[SevenNet-0 (machine-learned potential)] NbReS4, sheet, +2.4% biaxial strain in its plane (remark: without LO-TO splitting): ω_max(Γ) = 379 cm-1
[GGA-PBEsol] tetragonal PTO (remark: without LO-TO splitting): ω_max(Γ) = 653 cm-1; vs experiment: highest zone-centre phonon 794 cm⁻¹ (tetragonal, single crystal, A1(LO3) mode, Raman)
[GGA-PBE] NaAu₃Se₂ [P3̄m1] (remark: without LO-TO splitting): ω_max(Γ) = 234 cm-1
[PBEsol+D3(BJ)] anatase TiO2 [I41/amd] (remark: without LO-TO splitting): ω_max(Γ) = 629 cm-1; vs experiment: highest zone-centre phonon 639 cm⁻¹ (anatase, powder, Raman)
[PET-MAD-S 1.6 (machine-learned potential)] In7GaP4As4 [Pmm2] (remark: without LO-TO splitting): ω_max(Γ) = 321 cm-1
[PBE+D3(BJ)] CuPt-type In₀.₅Ga₀.₅As (remark: without LO-TO splitting): ω_max(Γ) = 251 cm-1
[PET-OMAD-S (machine-learned potential)] PbSi₃Ge₄ [Pmm2] (remark: without LO-TO splitting): ω_max(Γ) = 391 cm-1
[bond-order (force field)] zinc-blende cadmium telluride [F4̄3m], (111) plane strained biaxially by +2% (remark: without LO-TO splitting): ω_max(Γ) = 180 cm-1; vs experiment: unstrained CdTe (F-43m): highest zone-centre phonon 141 cm⁻¹ (Raman scattering)
[GGA-PBEsol] WO3 [Pm-3m], +1.5% biaxial strain in the (110) plane (remark: without LO-TO splitting): ω_max(Γ) = 568 cm-1
[MACE-MPA-0 (machine-learned potential)] Al3PNSb [Imm2] (remark: doubtful: it relaxed to a cell whose proportions differ from the given one's by over 8%; without LO-TO splitting): ω_max(Γ) = 465 cm-1
[PET-OMat-S (machine-learned potential)] CeLiBi [F4̄3m] (remark: without LO-TO splitting): ω_max(Γ) = 330 cm-1
[MACE-MPA-0 (machine-learned potential)] Ba₃NBi [P6₃/mmc] (remark: without LO-TO splitting): ω_max(Γ) = 321 cm-1
[GGA-PBE] β-lithium phosphate, (100) plane strained biaxially by +0.75% (remark: without LO-TO splitting): ω_max(Γ) = 1001 cm-1; vs experiment: unstrained Li3PO4 (Pmn21): highest zone-centre phonon 1093 cm⁻¹ (powder, infrared absorption)
[PET-OMat-S (machine-learned potential)] Y₂CN [R3̄m] (remark: without LO-TO splitting): ω_max(Γ) = 493 cm-1
[GFN1-xTB (tight binding)] ordered GaP₀.₂₅As₀.₇₅ [Amm2], in the In₄PAs₃ lattice (remark: without LO-TO splitting): ω_max(Γ) = 225 cm-1
[GGA-PBEsol] copper(I) bromide-V, under 6 GPa (remark: without LO-TO splitting): ω_max(Γ) = 237 cm-1; vs experiment: CuBr (F-43m) at ambient pressure: highest zone-centre phonon 135 cm⁻¹ (77 K, inelastic neutron scattering)
[r2SCAN+D3(BJ)] diamond (carbon), -1.5% [110] uniaxial strain, lateral dimensions fixed (remark: without LO-TO splitting): ω_max(Γ) = 1372 cm-1; vs experiment: unstrained C (diamond, Fd-3m): highest zone-centre phonon 1332 cm⁻¹ (single crystal, Raman)
[PET-OMat-S (machine-learned potential)] Mo₃B [Cmcm] (remark: without LO-TO splitting): ω_max(Γ) = 560 cm-1
[PBE+D3(BJ)] In2SeS [R3m] (remark: without LO-TO splitting): ω_max(Γ) = 263 cm-1
[GGA-PBEsol] ordered Mg₀.₇₅Zn₀.₂₅O [Cmmm] (remark: without LO-TO splitting): ω_max(Γ) = 549 cm-1
[PET-MAD-S 1.6 (machine-learned potential)] B4Al2P5As [Pmm2] (remark: without LO-TO splitting): ω_max(Γ) = 755 cm-1
[GGA-PBEsol] LaAu [Cmcm] (remark: without LO-TO splitting): ω_max(Γ) = 122 cm-1
[Stillinger-Weber (force field)] ordered Hg₀.₅Zn₀.₅S [P3m1] (remark: without LO-TO splitting): ω_max(Γ) = 449 cm-1
[PET-OMat-S (machine-learned potential)] NiPtCuAl [F4̄3m] (remark: without LO-TO splitting): ω_max(Γ) = 281 cm-1
[PET-OMat-S (machine-learned potential)] ordered In₀.₇₅Ga₀.₁₂₅Al₀.₁₂₅N [P3m1] (remark: without LO-TO splitting): ω_max(Γ) = 645 cm-1
[MACE-MPA-0+D3(BJ) (machine-learned potential)] Pb3Si3N8 [P-6] (remark: without LO-TO splitting): ω_max(Γ) = 865 cm-1
[PET-OMat-S (machine-learned potential)] MgMnO₂ [P3m1] (remark: not the ground state; without LO-TO splitting): ω_max(Γ) = 496 cm-1
[GGA-PBEsol] ferroelectric lithium niobate (remark: without LO-TO splitting): ω_max(Γ) = 877 cm-1; vs experiment: LiNbO3 (R-3): highest zone-centre phonon 738 cm⁻¹ (powder, Raman scattering)
[GGA-PBE] InGa₂Al₃N₆ [P3m1] (remark: without LO-TO splitting): ω_max(Γ) = 797 cm-1
[GGA-PBEsol] Cr₆CdGe [Pm3̄] (remark: without LO-TO splitting): ω_max(Γ) = 303 cm-1
[r²SCAN] alpha-hafnium (remark: without LO-TO splitting): ω_max(Γ) = 90 cm-1
[GGA-PBE] ordered Ga₀.₅In₀.₅As₀.₅Sb₀.₅ [R3m] (remark: without LO-TO splitting): ω_max(Γ) = 229 cm-1